First-principles data

AM05 gives Ag8In2SnPbSb4 [Cmmm, no. 65] (remark: doubtful: it includes the strain energy of another functional's geometry) an energy of formation of 0.15 eV/atom.
MS-PBEl gives Na3SbF6 [R3, no. 146] (remark: doubtful: it includes the strain energy of another functional's geometry) an energy of formation of -2.50 eV/atom.
DFT (PBEsol) gives MoGa6 [Fm-3m, no. 225] an energy of formation of 0.05 eV/atom.
PBEsol+D3(BJ) predicts that Ag3TeO3F3 [R3] (remark: doubtful: it includes the strain energy of another functional's geometry) has an energy of formation of -0.89 eV/atom.
r²SCAN+D3(BJ) predicts that Bi2SSe2 [R3m] has an energy of formation of -0.44 eV/atom.
r2SCAN meta-GGA gives Pt2Ga [P63/mmc] an energy of formation of -0.53 eV/atom.
DFT-LDA predicts that pyrochlore Lu2Ru2O7 (remark: doubtful: it includes the strain energy of another functional's geometry) has an energy of formation of -2.46 eV/atom.
DFT (PBEsol) gives KFeO3 [Pm-3m, no. 221] an energy of formation of -1.18 eV/atom.
HSE06+D3(BJ) gives Ga2As2Se3Te3 [P2/m, no. 10] an energy of formation of -0.19 eV/atom.
LAK gives Sc3RhPd2Ga3 [P-62m, no. 189] (remark: doubtful: it includes the strain energy of another functional's geometry) an energy of formation of -0.82 eV/atom.
BEEF-vdW gives Fe4Co3Pt [I4/mmm, no. 139] (remark: doubtful: it includes the strain energy of another functional's geometry) an energy of formation of -0.04 eV/atom.
AM05 predicts that ordered Ge0.3Si0.7 [Cm, no. 8] (remark: doubtful: it includes the strain energy of another functional's geometry) has an energy of formation of 0.02 eV/atom.
r²SCAN+rVV10 gives W2N3I3 [Pm, no. 6] an energy of formation of -0.23 eV/atom.
AM05 predicts that NiGeO2 [P1] (remark: doubtful: it includes the strain energy of another functional's geometry) has an energy of formation of -0.88 eV/atom.
MACE-MPA-0 (machine-learned potential) gives PbSi3 [P-4m2, no. 115] an energy of formation of 0.29 eV/atom.
r²SCAN+SOC predicts that Zr3V2C3N2 [I4/mmm, no. 139] (remark: doubtful: it includes the strain energy of another functional's geometry) has an energy of formation of -1.12 eV/atom.
r2SCAN meta-GGA gives La2PtCuAl4 [Amm2, no. 38] an energy of formation of -0.74 eV/atom.
MACE-MPA-0 (machine-learned potential) gives TiCd3 [Pmmn, no. 59] an energy of formation of 0.10 eV/atom.
GAM predicts that Sc2InGa2N5 [P-1, no. 2] (P-1 ordering, 44% unlike pairs) (remark: doubtful: it includes the strain energy of another functional's geometry) has an energy of formation of -0.18 eV/atom.
HSE06+D3(BJ) gives C12H8N2Se4 [P-1, no. 2] an energy of formation of 0.17 eV/atom.
DFT (PBEsol) predicts that PuOs2Sn2 [I4/mmm, no. 139] has an energy of formation of 0.21 eV/atom.
r2SCAN meta-GGA gives GdNi5 [P6/mmm, no. 191] (remark: doubtful: it includes the strain energy of another functional's geometry) an energy of formation of -0.27 eV/atom. When it is measured, the formation enthalpy is -165 kJ/mol, or -0.285 eV/atom (powder, direct synthesis calorimetry).
TM predicts that RhCu5 [P-3m1, no. 164] (remark: doubtful: it includes the strain energy of another functional's geometry) has an energy of formation of 0.03 eV/atom.
HSE06 hybrid DFT predicts that Ta2Rh2GaAl [P-6m2, no. 187] has an energy of formation of -0.70 eV/atom.
r2SCAN meta-GGA predicts that YRh2Si2 [I4/mmm, no. 139] has an energy of formation of -1.20 eV/atom.
r2SCAN meta-GGA gives BeHgMgS3 [Imm2, no. 44] an energy of formation of -0.94 eV/atom.
PET-OMat-S (machine-learned potential) predicts that Ti3Rh [Cmcm, no. 63] has an energy of formation of -0.44 eV/atom.
HSE06 hybrid DFT predicts that CsGaSe2 [C2/c, no. 15] (remark: doubtful: it includes the strain energy of another functional's geometry) has an energy of formation of -1.12 eV/atom.
GAM gives HfRuRhIn [P-43m, no. 215] an energy of formation of -0.68 eV/atom.
DFT-LDA gives Ba2PbSe4 [I4/mmm, no. 139] (remark: doubtful: it includes the strain energy of another functional's geometry) an energy of formation of -1.15 eV/atom.
MACE-MPA-0 (machine-learned potential) gives MgZnSn2O6 [R3] an energy of formation of -1.96 eV/atom.
DFT (PBEsol) predicts that Sr2GeO4 [I4/mmm] has an energy of formation of -2.54 eV/atom.